* stephanite (Ag₅SbS₄): optB88-vdW calculated band gap 0.67 eV [lab value: band gap 1.6 eV (stephanite)]
* ZnErCsTe₃ (#63): PBE energy of formation -1.10 eV per atom
* NaVSi2O6 (C2/c): r2SCAN+D3 elastic constant C33 291 GPa, elastic constant C44 69.1 GPa, elastic constant C66 102 GPa
* CuSr₂O₂Cl₂ (#139): r2SCAN+rVV10, with HSE06's ε∞ static permittivity 9.2 [lab value: static permittivity 8.3 (quoted experimental value)]
* Cr23C6 (Fm-3m): optB88-vdW spin moment of Cr 0.00 μB
* cubic Y₂O₃: revTPSS bulk modulus 141 GPa [lab value: bulk modulus 143 GPa]
* D022 TiAl3 (I4/mmm): LAK lattice constant a 3.837 Å, lattice constant c 8.588 Å [lab value: a = 3.84, c = 8.596 Å (tI8)]
* rutile CrO₂ (#136): B3LYP net moment 0.67 μB per atom [lab value: saturation moment per atom 0.677 μB]